First-principles data

r²SCAN + spin-orbit coupling gives L12-ordered CoPd3 a spin magnetization of 0.62 T. In the lab, CoPd3 (alloy, Fm-3m) shows a saturation moment per atom of 0.85 μB (magnetic induction).

r²SCAN + spin-orbit coupling gives ScFe2Al4 (I4/mmm) a spin magnetization of 0.08 T.